Calculated properties

formula & symmetry & functional & remark & magnetic moment [μB per atom] & experiment \\
\hline
CeCoIn5 & P4/mmm & DFT (LDA) & - & 0.08 & - \\
monoclinic CrCl$_{3}$ & - & rev-vdW-DF2 & - & 0.75 & CrCl3 (rhombohedral low-temperature phase, R-3): saturation moment per atom 0.75 μB (in a saturating field, 2 K, magnetization) \\
half-Heusler SnCoTi & - & rev-vdW-DF2 & - & 0.00 & saturation moment per atom 0.119 μB (C1_b half-Heusler) \\
MnHoO$_{3}$ & P6$_{3}$cm, no. 185 & AM05 & in its own antiferromagnetic order; 4f moments left out & 0.00 & - \\
Nb$_{2}$Mn$_{4}$O$_{9}$ & P$\bar{3}$c1, no. 165 & r2SCAN+D4 & in its own antiferromagnetic order & 0.00 & - \\
GdPdBi & F-43m & r2SCAN+D3 & in its own antiferromagnetic order & 0.00 & - \\
L12 Fe3Pt & Pm-3m & DFT-PBE & - & 2.13 & saturation moment per atom 2.2 μB (Cu3Au (L1_2) type, ordered, extrapolated to 0 K, magnetization) \\
tetragonal Mn$_{2}$Sb & P4/nmm, no. 129 & r2SCAN+rVV10 & - & 0.31 & saturation moment per atom 0.624 μB \\
AgYbGe & P$\bar{6}$2m, no. 189 & BLYP & - & 0.00 & - \\
Sr$_{2}$V$_{3}$O$_{18}$Se$_{5}$ & Pnma, no. 62 & HSE06+D3 & in its own antiferromagnetic order & 0.00 & - \\
TaPbSe$_{2}$ & P$\bar{6}$m2, no. 187 & vdW-DF-cx & - & 0.00 & - \\
Nb & Im-3m & r2SCAN+rVV10 & - & 0.00 & - \\